Compound  Symmetry  Theory  Volume [Å³ per atom]  lab value
β-chromium oxyhydroxide  Pmn21, No. 31  DFT (r2SCAN)  8  volume = 7.82 Å³/atom (diffraction)
CoMnO2  Fd-3m, No. 227  r2SCAN+U  10  -
osmium digermanide (OsGe2)  C2/m, No. 12  DFT (r2SCAN)  16  -
Na3Al2(PO4)3  Cc, No. 9  hybrid DFT (HSE06)  11  -
Ag2CrO2  P-3m1, No. 164  DFT (r2SCAN)  13  -
potassium hypophosphite (KH2PO2)  C2/c, No. 15  DFT (PBE)  15  volume = 14.32 Å³/atom (296 K, diffraction)
GaGe2  P42/ncm, No. 138  DFT (r2SCAN)  23  -
CsLaF4  P4mm, No. 99  r2SCAN+rVV10  18  -